Calculated properties

Calculations on KBaTaO4 in I4mm with r2SCAN meta-GGA yield a m$_e$* of 0.48 m₀.
Calculations on CaYFe$_2$O$_6$ in Pmn2$_1$, No. 31 with r²SCAN+U yield an E$_f$ of -2.5 eV atom⁻¹.
Calculations on MoMn$_2$GeN in P4/mmm, No. 123 with r2SCAN meta-GGA yield an orbital-resolved DOS at E$_F$ for Mo 4d (eV⁻¹ per Mo atom) of 1.09, an orbital-resolved DOS at E$_F$ for Mn 3d (eV⁻¹ per Mn atom) of 0.51, an orbital-resolved DOS at E$_F$ for Ge 4s (eV⁻¹ per Ge atom) of 0.067, an orbital-resolved DOS at E$_F$ for Ge 4p (eV⁻¹ per Ge atom) of 0.29 and an orbital-resolved DOS at E$_F$ for N 2p (eV⁻¹ per N atom) of 0.086.
Calculations on Tl2ThBr6 in No. 14 with r²SCAN + spin-orbit coupling yield a SOC-corrected r2SCAN band gap of 3.76 eV.
Calculations on Y$_2$Zn$_3$Al in Cm, No. 8 with r2SCAN meta-GGA yield a shortest Zn–Zn distance of 2.56 Å, a minimum Zn–Al interatomic distance of 2.57 Å and a minimum Y–Zn interatomic distance of 3.03 Å.
As measured, Pt3Zn (Pm-3m) has a volume of 14.75 Å³/atom (diffraction). With r2SCAN meta-GGA, we obtain for Pt$_3$Zn in Cmmm, No. 65 an atomic volume of 15 Å^3/atom.
Calculations on Sr$_2$LaOsO$_6$ in P2$_1$/c, No. 14 with HSE06 hybrid DFT yield a theoretical minimum direct band gap of 2.54 eV.
With r²SCAN+rVV10, we obtain for uranium monoantimonide in R-3m, No. 166 a Sb 5p-band center vs. E$_F$ (occupied states) of -2.41 eV.
With r2SCAN meta-GGA, we obtain for Ho$_4$Zr$_3$O$_{12}$ in P-1, No. 2 (remark: 4f levels left out) a convex hull distance ΔE$_{hull}$ of 0.0 meV/atom and a density of 7.53 g/cm3.
Calculations on Ag2GeP2 in I-42d with r2SCAN meta-GGA yield a lightness (L*) of 74, a CIE a* of -3, a color parameter b* of -1 and a C* (CIELAB color) of 4.
Calculations on FeMoSbO6 in P42nm with r²SCAN+U yield a convex hull distance ΔE$_{hull}$ of 34 meV/atom, a density of 6.03 g/cm3 and a formation energy per atom including spin-orbit coupling of -1.774 eV atom⁻¹.
Calculations on YSc$_5$Au$_6$ in Immm, No. 71 with r2SCAN meta-GGA yield a reflection dip wavelength λ$_{dip}$ of 490 nm and a dip reflectance of 25 %.